With OFR2, we obtain for A15 V3Pt (space group Pm-3n) a volume of 13.5 Å³ per atom. As measured, it has a volume of 13.95 Å³/atom (diffraction).

Calculations on monoclinic Nd2HgO4 (space group C2/m) with r2SCAN+rVV10 yield a volume of 16.5 Å³ per atom.

With r²SCAN, we obtain for V8Mo4Cr (space group C2/m) a volume of 13.8 Å³ per atom.

Calculations on cubic BaSrZrNbO6 (space group F-43m) with HSE yield a volume of 13.9 Å³ per atom.

With r2SCANh, we obtain for orthorhombic CdBeS2 (space group Pna21) a volume of 19.1 Å³ per atom.

Calculations on cubic Fe3Pd (space group Fm-3m) with r²SCAN yield a volume of 12.9 Å³ per atom. Experimentally, Fe3Pd (Pm-3m) has a volume of 13.91 Å³/atom (diffraction).

Calculations on trigonal LuGaBr (space group P-3m1) with r²SCAN yield a volume of 25.5 Å³ per atom.

Calculations on hexagonal Mg2Tl (space group P-62m) with r²SCAN yield a volume of 22.9 Å³ per atom.

With r2SCAN+rVV10, we obtain for Sc5SiTe4 (space group I4/m) a volume of 24.4 Å³ per atom.

With r²SCAN, we obtain for Heusler Co2FeGe a volume of 11.6 Å³ per atom.

Calculations on cubic yttrium platinum antimonide (YPtSb) (space group F-43m) with HSE yield a volume of 23.6 Å³ per atom. In experiments on YPtSb (F-43m), the volume is 23.05 Å³/atom (diffraction).

With r2SCAN+U, we obtain for MgFeTi(PO4)3 (space group R3c) a volume of 12.0 Å³ per atom.